DFT results

| Crystal | Symmetry | System | Theory | Remark | Result | experiment |
|---|---|---|---|---|---|---|
| TaNb<sub>2</sub>C<sub>3</sub> | P-3m1 | (10-10) facet, 11.0 Å thick | PET-MAD-S 1.6 (machine-learned potential) | - | surface energy 3.5 J/m² | - |
| CoAl<sub>2</sub> | P2/m | - | GGA-PBE | - | volume 13 Å³ per atom | - |
| SnGe<sub>2</sub> | C2/m | (001) facet, 10.8 Å layer with hydrogen surface passivation | GGA-PBEsol | - | ionization potential 4.5 eV | - |
| ordered NbAs<sub>0.5</sub>P<sub>0.5</sub> | Imm2 | (100) facet, 10.2 Å thick | PET-OMAD-S (machine-learned potential) | - | surface energy 2.5 J/m² | - |
| Bi<sub>3</sub>SbS<sub>4</sub>Br<sub>4</sub> | Pm | - | PET-OMat-S+D3(BJ) (machine-learned potential) | - | volume 27 Å³ per atom | - |
| tungsten disulfide | - | neutral missing sulfur atom (V<sub>S</sub>) in a sheet, supercell of 36 atoms | GGA-PBE | - | ionization potential 5.7 eV | - |
| CaF2 | Fm-3m | - | GGA-PBE | - | calculated band gap 7.7 eV | band gap 12.0 eV (298 K) |
| rock-salt cadmium oxide | - | (001) facet, 14.1 Å thick | DFT-LDA | doubtful | work function 5.3 eV | - |
| KMnBi | P4/nmm | neutral bismuth-on-manganese antisite (Bi<sub>Mn</sub>), supercell of 24 atoms | r²SCAN | - | calculated gap between filled and empty levels 0.000 eV | - |
| PtSSe | C2/m | - | rev-vdW-DF2 | - | lattice constant a 11.75 Å; lattice constant b 3.682 Å; lattice constant c 6.375 Å; density 8.743 g/cm³; mean distance to the nearest neighbour 2.448 Å; β of the conventional cell 122.5 ° | - |
| Bi<sub>3</sub>SbTe<sub>6</sub> | - | neutral missing tellurium atom (V<sub>Te</sub>) (site 4 of 6) in a sheet, supercell of 20 atoms | GGA-PBE | - | calculated gap between filled and empty levels 0.160 eV | - |
| Ag<sub>3</sub>CuSn<sub>2</sub> | Immm | (010) facet, 4.2 Å thick | GGA-PBEsol | - | calculated band gap 0.0 eV | - |
| Rb2O6IBr | R3m | N substituting for O (next to 1 I), 4.17% N | DFT-LDA | - | net spin moment of the cell 1 μB; largest spin moment on one atom 0.836 μB | - |
| ordered Mg<sub>0.4</sub>Zn<sub>0.6</sub>O | Cm | - | GGA-PBEsol | - | lattice constant a 10.67 Å; lattice constant b 3.238 Å; lattice constant c 7.896 Å; β of the conventional cell 119.7 ° | - |
| GeSi<sub>2</sub>N<sub>4</sub> | P2<sub>1</sub>/m | - | GGA-PBEsol | - | formation energy -0.9 eV per atom | - |
| In2SeS | Pmn21 | - | HSE06@PBE | - | calculated band gap 1.2 eV | - |
| h-MgO | P63/mmc | (11-20) surface, 3.5 Å film | GGA-PBE | - | surface energy 1.1 J/m² | MgO (phase not stated): surface energy 1.2 J/m² (single crystal, 77 K, approximate mean effective surface energy to initiate cleavage, pre-cracked and tested at -196 C, double-cantilever beam cleavage) |
| ordered Ge<sub>0.5</sub>Si<sub>0.5</sub>O<sub>2</sub> | I4<sub>1</sub>md | (110) facet, 4.3 Å thick | GGA-PBEsol | - | ionization potential 8.7 eV | - |
| M-YTaO4 | C2/c | - | r2SCAN+D3(BJ)-ATM | - | formation energy -3.6 eV per atom | formation enthalpy -2067 kJ/mol (powder, 298 K, oxide melt solution calorimetry) |
| GaAl<sub>2</sub>N<sub>3</sub> | P3m1 | neutral aluminum-on-gallium antisite (Al<sub>Ga</sub>) (site 1 of 2), 48-atom host supercell, chemical potentials taken from the elemental phases | MACE-MPA-0 (machine-learned potential) | - | formation energy -1.9 eV | - |
| TaWMo2Si8 | Cmm2 | (010) surface, 3.9 Å film | GGA-PBEsol | - | surface energy 2.5 J/m² | - |
| TiVO<sub>4</sub> | Pc | - | GGA-PBEsol | - | density of states within about 0.4 eV of the Fermi level 0.373 states/eV per atom; spin polarisation near the Fermi level 82.14 %; largest spin moment on one atom 0.707 μB | - |
| tantalum phosphide | P-6m2 | (11-20) facet, 9.9 Å thick | r²SCAN | - | work function 4.1 eV | - |
| aluminum antimonide | F-43m | (110) facet, 8.8 Å thick | GGA-PBE | - | calculated smallest direct gap 1.296 eV | bulk AlSb (F-43m): smallest direct gap 2.3 eV (300 K) |